Calculated properties

Calculations on AgMgRbTe2 (I-4m2, tetragonal) with DFT-HSE06 yield a m_e* of 0.19 m0. Calculations on AgGa2LiSe8Sn2 (Imm2, orthorhombic) with DFT-r2SCAN yield a m_e* of 0.14 m0. With GLLB-SC, we obtain for AuGeInS2Se2 (C2, monoclinic) a m_e* of 0.16 m0. Calculations on NbO6VZn (Cm, monoclinic) (+2% uniaxial strain along [100], other dimensions held) with DFT (LDA) (remark: doubtful) yield a m_e* of 2.77 m0. With DFT-r2SCAN, we obtain for C6H6BFO2 (P21/c, monoclinic) (+2% biaxial strain in the (010) plane, other dimensions held) (remark: doubtful) a m_e* of 3.21 m0. Calculations on FHOSr (P63mc, hexagonal) (+3% shear strain between [1-100] and [11-20]) with DFT-r2SCAN yield a m_e* of 0.50 m0. With M06-SX, we obtain for Ag2MgSe4Zr (I-4, tetragonal) (+1.2% biaxial strain in the (001) plane) a m_e* of 0.66 m0. With DFT-HSE06, we obtain for chalcopyrite zinc silicon arsenide (+3.6% uniaxial strain along [001], other dimensions held) a m_e* of 0.09 m0. With r2SCAN+D3(BJ), we obtain for double perovskite La2LiNbO6 a m_e* of 2.06 m0. With GLLB-SC, we obtain for Ag2O6PV (C2/m, monoclinic) (+2% biaxial strain in the (100) plane) a m_e* of 4.85 m0. With HISS, we obtain for C7H4Cl2O (P21) a m_e* of 3.34 m0. With DFT-r2SCAN, we obtain for AlInN3Sc (P3m1, trigonal) a m_e* of 0.29 m0. Calculations on Bi2Ge2O7 (C2/m, monoclinic) with DFT-PBEsol yield a m_e* of 0.52 m0. Calculations on thiourea (CH4N2S) (Pnma, orthorhombic) with HSE06+D3 yield a m_e* of 1.34 m0. With DFT (LDA), we obtain for InGaZnO4 (IGZO) (R3m, rhombohedral) a m_e* of 0.19 m0. When InGaZnO4 (R-3m) is measured, the electron mass is 0.2 m_e (Seebeck coefficient against carrier density). With r2SCAN-L, we obtain for Mg3ZnPb2S4Se2 (P1) (on the lattice of Mg3ZnCd2S4Se2) a m_e* of 0.84 m0.